DFT results

PdTe2 in P-3m1 by r2SCAN+D4 -> V/N 24.6 Å³ per atom [expt.: volume 23.90 Å³/atom (113 K, diffraction)]
cubic ScF3 by rVV10 -> V/N 16.8 Å³ per atom [expt.: volume 16.15 Å³/atom (300 K, diffraction)]
TbVO4 in I41/amd by SCAN -> V/N 13.3 Å³ per atom [expt.: volume 13.58 Å³/atom (diffraction)]
TiOCl in Pmmn by HSEsol -> V/N 17.8 Å³ per atom [expt.: volume 17.06 Å³/atom (diffraction)]
TiOBr in Pmmn by rev-vdW-DF2 -> V/N 17.9 Å³ per atom [expt.: volume 18.77 Å³/atom (diffraction)]
delta-MoN in P6_3mc by r2SCAN+rVV10 -> V/N 10.0 Å³ per atom [expt.: volume 10.01 Å³/atom (diffraction)]
CsCl-type MgAg by r2SCAN0 -> V/N 18.1 Å³ per atom [expt.: volume 16.85 Å³/atom (diffraction)]
O'3-NaNiO2 in C2/m by HSE06 -> V/N 9.8 Å³ per atom [expt.: volume 9.98 Å³/atom (diffraction)]
spinel Sn3N4 in Fd-3m by vdW-DF-cx -> V/N 13.3 Å³ per atom
chiolite Na5Al3F14 by revPBE -> V/N 13.0 Å³ per atom [expt.: volume 11.63 Å³/atom (diffraction)]
tetragonal Mn2Sb in P4/nmm by revPBE -> V/N 17.2 Å³ per atom [expt.: volume 18.17 Å³/atom (diffraction)]
RbY(TeO3)2 in Pnma by rev-vdW-DF2 -> V/N 17.6 Å³ per atom [expt.: volume 17.90 Å³/atom (298 K, diffraction)]
tetragonal spinel LiZnNbO4 in P4_322 by revPBE+D3 -> V/N 11.0 Å³ per atom [expt.: volume 11.07 Å³/atom (293 K, diffraction)]
alpha-SnSe in Pnma by LDA -> V/N 25.1 Å³ per atom [expt.: SnSe (Fm-3m): volume 27.27 Å³/atom (diffraction)]
Pd3P2S8 in P-3m1 by r2SCAN -> V/N 24.3 Å³ per atom [expt.: volume 22.54 Å³/atom (diffraction)]
LuSi in Cmcm by B3LYP -> V/N 20.6 Å³ per atom
alpha-WB in I41/amd by PBE -> V/N 10.5 Å³ per atom [expt.: volume 10.27 Å³/atom (diffraction)]
InTe in Fm-3m by rVV10 -> V/N 32.0 Å³ per atom [expt.: volume 29.22 Å³/atom (diffraction)]
pyrite-type SiP2 in Pa-3 by RPBE -> V/N 16.1 Å³ per atom [expt.: volume 15.28 Å³/atom (diffraction)]
orthorhombic Mo2C by rVV10 -> V/N 12.8 Å³ per atom
Rh2VSn in I4/mmm by r2SCAN+D4 -> V/N 15.1 Å³ per atom [expt.: volume 15.04 Å³/atom (diffraction)]
pyrochlore La2Hf2O7 by HSE06+D3 -> V/N 13.9 Å³ per atom
MnWO4 in P2/c by PBEsol -> V/N 11.1 Å³ per atom [expt.: volume 11.58 Å³/atom (diffraction)]
Na3VB6O13 in P2_12_12_1 by r2SCANh -> V/N 10.5 Å³ per atom [expt.: volume 10.77 Å³/atom (273 K, diffraction)]